When hexagonal TaHfN2 [P-6m2, #187] is calculated with WC, the volume is 11.0 Å³/atom.
We ran PBEsol on cubic zinc monosulfide (at a pressure of 7.5 GPa) and found that its volume is 17.7 Å³/atom. In the lab, ZnS (F-43m) at ambient pressure shows a volume of 20.51 Å³/atom (diffraction).
When zinc blende aluminium arsenide ((111) in-plane biaxial strain of -2%) is calculated with GFN1-xTB (tight binding), the volume is 21.1 Å³/atom. In the lab, unstrained AlAs (F-43m) shows a volume of 22.67 Å³/atom (diffraction).
We ran PBE+D3 on CdZnSe2 [P-4m2] (-1% uniaxial strain along [001]) and found that its volume is 25.7 Å³/atom.
When hcp yttrium [P6_3/mmc, #194] ((11-20) in-plane biaxial strain of +1.5%) is calculated with MEAM (force field), the volume is 33.8 Å³/atom. Experimentally, unstrained Y (P63/mmc) has a volume of 33.18 Å³/atom (diffraction).
We ran PBE on L12 Ag3Mg ((001) in-plane biaxial strain of -1.6%) and found that its volume is 17.9 Å³/atom. Experimentally, unstrained Ag3Mg (Pm-3m) has a volume of 17.34 Å³/atom (diffraction).
When trigonal Al3PAs2 [P3m1, #156] ((10-10) in-plane biaxial strain of -2%) is calculated with PBEsol, the volume is 21.6 Å³/atom.
When cubic Laves phase Ir2Sr is calculated with PBE, the volume is 19.4 Å³/atom.
When α-NiS [P63/mmc] (at 10 GPa) is calculated with LDA, the volume is 11.9 Å³/atom. In experiments on NiS (P63/mmc) at ambient pressure, the volume is 13.71 Å³/atom (300 K, diffraction).
When cubic Na3KI4 [Pm-3m, #221] is calculated with PET-OMAD-S (machine-learned potential), the volume is 35.9 Å³/atom.
When rhombohedral ZnMgSe2 [R-3m, #166] is calculated with PBE, the volume is 20.5 Å³/atom.
We ran PBEsol+SOC on ZB indium monophosphide (at a pressure of 1 GPa) and found that its volume is 25.0 Å³/atom. In experiments on InP (F-43m) at ambient pressure, the volume is 25.41 Å³/atom (diffraction).
We ran r2SCAN on tetragonal Ga2Ti [I4/mmm, #139] and found that its volume is 16.0 Å³/atom.
We ran PET-OMAD-S (machine-learned potential) on trigonal Ta2Nb [P-3m1, #164] and found that its volume is 17.6 Å³/atom.
We ran r2SCAN on trigonal Al3CuCo [P3m1, #156] and found that its volume is 13.9 Å³/atom.
When gamma-CuTi ((110) in-plane biaxial strain of -2.4%) is calculated with PBEsol, the volume is 13.4 Å³/atom. As measured, unstrained CuTi (P4/nmm) has a volume of 14.22 Å³/atom (diffraction).